DFT results

PET-OMat-S (machine-learned potential) predicts that RbAg3Te2 (space group P-3m1) has a ΔEf of -0.38 eV atom⁻¹.
WC gives TiCu2Al (space group F-43m) a ΔEf of -0.17 eV atom⁻¹.
r²SCAN+D3(BJ) predicts that Mg3GeSe4 (space group I-42m) has a ΔEf of -1.04 eV atom⁻¹.
HSE06 predicts that Sr3SnO4 (space group Amm2) has a ΔEf of -2.37 eV atom⁻¹.
WC predicts that RbIrS2 (space group R-3m) has a ΔEf of -0.75 eV atom⁻¹.
MACE-MPA-0 (machine-learned potential) predicts that Sc2PbSb (space group R-3m) has a ΔEf of -0.59 eV atom⁻¹.
optB88-vdW predicts that Cu3TaSe2STe (space group Cm) has a ΔEf of -0.49 eV atom⁻¹.
BLYP predicts that LaPtAlSi2 (space group I4mm) has a ΔEf of -0.75 eV atom⁻¹.
HSE06 gives LiCaN (space group P4_2/mmc) (remark: doubtful: it includes the strain energy of another functional's geometry) a ΔEf of -0.65 eV atom⁻¹. In the lab, LiCaN (Pnma) shows a formation enthalpy of -217 kJ/mol (powder, high-temperature oxide melt drop solution calorimetry).
PBEsol predicts that ordered TaSi0.5Ge1.5 (space group C2) has a ΔEf of -0.32 eV atom⁻¹.
r²SCAN gives Zn6S5O (space group Pm) a ΔEf of -1.04 eV atom⁻¹.
r²SCAN predicts that Ba2InAsO6 (space group Fm-3m) has a ΔEf of -2.27 eV atom⁻¹.